First-principles data

formula & symmetry & system & method & remark & result & experimental value \\
\hline
HfW2C3 & P-3m1, #164 & - & r2SCAN & - & ΔH_f -0.27 eV atom⁻¹ & - \\
Sn2Se & P63/mmc & - & MACE-MPA-0 (machine-learned potential) & - & ΔH_f -0.12 eV atom⁻¹ & - \\
Y2LaInO & P4/mmm, #123 & - & SevenNet-l3i5 (machine-learned potential) & - & V/N 23.5 Å3/atom & - \\
Y2O2ClBr & P4mm & - & r2SCAN & - & conduction-band effective mass 0.72 m_0 & - \\
LaMg3 & P6_3/mmc, #194 & - & PBEsol & - & V/N 26.6 Å3/atom & LaMg3 (Fm-3m): volume = 26.16 Å³/atom (diffraction) \\
RbCsNa2SeS & Imm2, #44 & - & r2SCAN & without LO-TO splitting & maximum zone-center phonon frequency (no LO-TO splitting) 218 cm^-1 & - \\
anatase (TiO2) & - & - & r2SCAN & without LO-TO splitting & maximum zone-center phonon frequency (no LO-TO splitting) 640 cm^-1 & highest zone-centre phonon = 639 cm⁻¹ (anatase, powder, Raman) \\
Cs2MgPbSe4 & I-42m & - & PBEsol+D3 & - & lowest optical phonon frequency at Γ (imaginary shown as negative) 52.80 cm^-1 & - \\
chalcopyrite MgGeAs2 & - & under 1.5 GPa & MACE-MPA-0 (machine-learned potential) & - & V/N 25.0 Å3/atom & - \\
ordered MgSe0.5Te0.5 & P4/mmm, #123 & - & MS2 & - & V/N 23.3 Å3/atom & - \\
SrCu2GeSi & I4mm & - & LDA & - & density of states N(E) averaged over approximately E_F ± 0.2 eV 0.321 states/eV per atom & - \\
In2Ga2AlN5 & Imm2, #44 & - & PET-OMAD-S+D3(BJ) (machine-learned potential) & - & Debye temperature (elastic) 505.1 K & - \\